Calculated properties

orthorhombic TaTi3Mo4 in Pmmm, orthorhombic
functional: PET-OMat-S (machine-learned potential)
volume: 16.1 Å³/atom

BaPt2As in I-42d, at 0.5 GPa
functional: PBEsol
volume: 26.9 Å³/atom

PdAuIn2 in P4/mmm, at 5 GPa
functional: r2SCAN
volume: 17.9 Å³/atom

rhombohedral zirconium carbosulfide in R3m, rhombohedral
functional: OFR2
volume: 15.3 Å³/atom
measured: Zr2CS (P63/mmc): volume 15.12 Å³/atom (diffraction)

rhombohedral Ba2SrH3O3Br3 in R3, rhombohedral, -1% uniaxial strain parallel to [11-20]
functional: BEEF-vdW
volume: 22.6 Å³/atom

tetragonal MnAgZnIn in P4mm, tetragonal
functional: PBEsol
remark: doubtful: it relaxed to a cell whose proportions differ from the given one's by over 8%
volume: 15.9 Å³/atom

orthorhombic ordered In0.25Al0.75As in Amm2, orthorhombic
functional: GFN1-xTB (tight binding)
volume: 22.0 Å³/atom

tetragonal Zr6CO5 in P4/mmm, tetragonal
functional: r2SCAN
volume: 13.0 Å³/atom